DFT results

Calculations on monoclinic LiMnO2 with r2SCAN meta-GGA yield a largest atomic moment of 3.19 μB, a magnetisation of 0.00 T and a lead of parallel spins over the best other order of -86 meV per magnetic atom. Measurements on LiMnO2 (Pmmn) find an ordered moment of 3.69 μB (for Mn, 11 K, neutron powder diffraction).
With r²SCAN+U, we obtain for MnVF6 (No. 148) a largest atomic moment of 4.21 μB, a magnetisation of 0.00 T and a lead of parallel spins over the best other order of -2.7 meV per magnetic atom.
With r²SCAN+rVV10, we obtain for Mn2Fe6O11 (No. 1) a largest atomic moment of 3.71 μB, a magnetisation of 0.00 T and a lead of parallel spins over the best other order of -248 meV per magnetic atom.
Calculations on Sc7Pt3 (P63mc) with r2SCAN meta-GGA yield a largest atomic moment of 0.32 μB, a magnetisation of 0.15 T, a size of the spin polarisation at Fermi level of 32 % and a lead of parallel spins over the best other order of 15 meV per magnetic atom.
With r²SCAN+rVV10, we obtain for Mn2SnSe4 (No. 65) a largest atomic moment of 4.35 μB, a magnetisation of 0.00 T, a size of the spin polarisation at Fermi level of 0.0 % and a lead of parallel spins over the best other order of -68 meV per magnetic atom.
With r2SCAN meta-GGA, we obtain for FeCoNi2Be6 (P4/mmm) a largest atomic moment of 2.40 μB, a magnetisation of 0.00 T, a size of the spin polarisation at Fermi level of 0.0 % and a lead of parallel spins over the best other order of -1.6 meV per magnetic atom.
Calculations on V5F12 (P2) with r²SCAN+rVV10 (remark: the magnetic order is undecided) yield a largest atomic moment of 2.19 μB, a magnetisation of 0.17 T, a size of the spin polarisation at Fermi level of 33 % and a lead of parallel spins over the best other order of -28.3 meV per magnetic atom.
With r2SCAN meta-GGA, we obtain for linzhiite (FeSi2) (remark: the magnetic order is undecided) a largest atomic moment of 0.18 μB, a magnetisation of 0.05 T, a size of the spin polarisation at Fermi level of 73 % and a lead of parallel spins over the best other order of 0.0 meV per magnetic atom.
With r2SCAN meta-GGA, we obtain for MnFeCo2 (No. 123) a largest atomic moment of 3.25 μB, a magnetisation of 2.33 T, a size of the spin polarisation at Fermi level of 20 % and a lead of parallel spins over the best other order of 254 meV per magnetic atom.
Calculations on Ba3Co3O8 (No. 4) with r²SCAN+U yield a largest atomic moment of 2.88 μB, a magnetisation of 0.00 T and a lead of parallel spins over the best other order of -258 meV per magnetic atom.
With r2SCAN meta-GGA, we obtain for KMo2Cl3F4 (C2) a largest atomic moment of 1.25 μB, a magnetisation of 0.00 T and a lead of parallel spins over the best other order of -156.6 meV per magnetic atom.
Calculations on AgCo3CrS5 (R3m) with r2SCAN meta-GGA yield a largest atomic moment of 2.74 μB, a magnetisation of 0.00 T and a lead of parallel spins over the best other order of -123 meV per magnetic atom.
With r²SCAN+U+rVV10, we obtain for Mn2OI2 (No. 139) a largest atomic moment of 4.06 μB, a magnetisation of 0.00 T and a lead of parallel spins over the best other order of -110 meV per magnetic atom.
Calculations on K4MnPd3F12 (P-1) with HSE06 hybrid DFT yield a largest atomic moment of 4.30 μB and a magnetisation of 0.42 T.
With r2SCAN meta-GGA, we obtain for CuFe3Sb2O8 (No. 166) a largest atomic moment of 3.89 μB, a magnetisation of 0.00 T and a lead of parallel spins over the best other order of -27.3 meV per magnetic atom.
Calculations on Rb2CoF4 (I4/mmm) with r²SCAN+rVV10 yield a largest atomic moment of 2.58 μB and a magnetisation of 0.00 T.